Computed values

Compound & Symmetry & Functional & Result & experiment \\
\hline
Na$_2$ZnGe$_2$S$_6$ & Cc, #9 & DFT-r2SCAN & a 7.317 Å; unit-cell parameter b 12.401 Å; lattice constant c 11.557 Å & - \\
Ti3SiC2 & P63/mmc & optB86b-vdW & a 3.062 Å; lattice constant c 17.643 Å & a = 3.058, c = 17.623 Å (diffraction) \\
CsSc(SeO$_3$)$_2$ & Pnma, #62 & PBE+D3 & a 17.683 Å; unit-cell parameter b 5.655 Å; lattice constant c 6.963 Å & a = 17.48, b = 5.604, c = 6.992 Å (298 K, diffraction, on the paper's own axes) \\
Dy2S3 & Pnma & rVV10 & a 7.360 Å; unit-cell parameter b 3.908 Å; lattice constant c 15.287 Å & a = 7.282, b = 3.878, c = 15.14 Å (295 K, powder X-ray diffraction, on the paper's own axes) \\
skutterudite cobalt triantimonide & - & r²SCAN+D4 & a 9.020 Å & a = 9.037 Å (skutterudite) \\
siderite (ferrous carbonate) & R$\bar{3}$c, #167 & DFT-PBEsol & a 4.663 Å; lattice constant c 14.964 Å & a = 4.689, c = 15.373 Å (siderite, calcite type) \\
Tl2Te3 & Cc & vdW-DF3-opt2 & a 11.943 Å; unit-cell parameter b 6.704 Å; lattice constant c 10.273 Å; angle between the a and c axes 122.65 degrees & - \\
platinum(IV) selenide & P$\bar{3}$m1, #164 & r²SCAN+D3 & a 3.729 Å; lattice constant c 5.235 Å & a = 3.72, c = 5.06 Å (CdI2 type (C6)) \\